ordered NaTa0.5Nb0.5S3 (#146) by GGA-PBE => mean electron effective mass 0.52 electron masses
chalcopyrite CuGaTe2 (I-42d), neutral Li interstitial, 32-atom cell by PW91 => calculated gap between filled and empty levels 0.000 eV
ScBi3O4Se2 (#38) by GGA-PBEsol => density 8.524 g/cm³, mean distance to the nearest neighbour 2.361 Å, lattice constant a 5.389 Å, lattice constant b 5.389 Å, lattice constant c 11.99 Å, mean distance from Bi to its 4 nearest neighbours 2.311 Å
monoclinic Ga2S3 (#9) by PBE+D3(BJ) => formation energy -0.8 eV per atom [experiment: formation enthalpy = -122.8 kcal/mol (298 K)]
ordered HfTa0.5Nb0.5N2 (#156), W atom occupying a Ta lattice site (WTa), 1 in 4 by GGA-PBE => substitution energy 2.0 eV
CsO3Cl (#160) by GGA-PBE => static dielectric constant 6
YB6 (#221), Er atom occupying an Y lattice site (ErY), 25% Er by DFT-LDA (remark: doubtful) => density of states within about 0.4 eV of the Fermi level 0.373 states/eV per atom, spin polarisation near the Fermi level -69.07 %
minrecordite (CaZnC2O6), Ga atom occupying a C lattice site (GaC), 1 in 8 by PBE+D4 (remark: doubtful: it includes the strain energy of another functional's geometry) => substitution energy 2.4 eV
ordered InSb0.125P0.125As0.75 (#8) by PET-MAD-S 1.6 (machine-learned potential) => longitudinal speed of sound in a polycrystal 3.967 km/s, transverse speed of sound in a polycrystal 2.079 km/s, elastic Debye temperature 225.8 K
BaIr2P2 (I4/mmm), (101) surface, 7.5 Å film by GGA-PBEsol => density of states within about 0.2 eV of the Fermi level 0.261 states/eV per atom
wurtzite AlN (P63mc), (10-10) surface, 10.8 Å film by GGA-PBE => ionization potential 5.6 eV [experiment: AlN (P63mc): ionisation energy = 9.5 eV (air-exposed epitaxial film, unchanged after sputter and anneal, synchrotron ARUPS)]
double perovskite Sr2NiMoO6 (#87), N atom occupying an O lattice site (NO) (4-fold site), 16.7% N by r2SCAN meta-GGA => net spin moment of the cell 1 μB, largest spin moment on one atom 0.944 μB
Pb4SO3, free-standing 2D crystal by SCAN => ionization potential 4.4 eV
Sc2InN3 (#11), neutral N vacancy (VN) (next to 1 In and 5 Sc), 24-atom cell, from the pure elements by GGA-PBEsol => formation energy 3.3 eV
1T-SnSe2, free-standing 2D crystal, 3 layers by r2SCAN+rVV10 => electron affinity 5.3 eV [experiment: SnSe2 (P-3m1): electron affinity = 5.18 eV (n-type)]
TaS2 (R-3m), sheet, 2 layers by rSCAN => work function 5.2 eV [experiment: TaS2 (P63/mmc): work function = 5.6 eV]
calcite-type FeBO3 (R-3c), Mg substituting for Fe, 1 in 8 by PBEsol+U => calculated widest gap near the Fermi level 1.979 eV, calculated gap between filled and empty levels 0.000 eV
BaGa2As2 (P21/c), (010) surface, 5.1 Å film by PBE0@PBE => calculated band gap 1.9 eV
SbSeI (#62), neutral Se vacancy (VSe), 24-atom cell, from the pure elements by DFT-LDA (remark: doubtful: it includes the strain energy of another functional's geometry) => formation energy 1.4 eV
SnGe2SiO8 (Pm) by MACE-MPA-0+D3(BJ) (machine-learned potential) => bulk modulus 223 GPa
InGaNAs (P3m1), (11-20) surface, 5.6 Å film by PET-OMat-S (machine-learned potential) => surface energy 0.1 J/m²
ordered In0.5Ga0.5Sb (#8), Se atom occupying a Sb lattice site (SeSb) (next to 1 Ga and 3 In), under +2% of biaxial strain in the (11-20) plane ({110} on the underlying cubic axes), 1 in 18 by GGA-PBEsol => substitution energy -0.4 eV
SnSSe (#156), free-standing 2D crystal, 3 layers by PBE+D3(BJ) (remark: doubtful) => electron affinity 5.2 eV
Sr2ZnWO6 (#14), (010) surface, 8.4 Å film by GGA-PBE => electron affinity 3.5 eV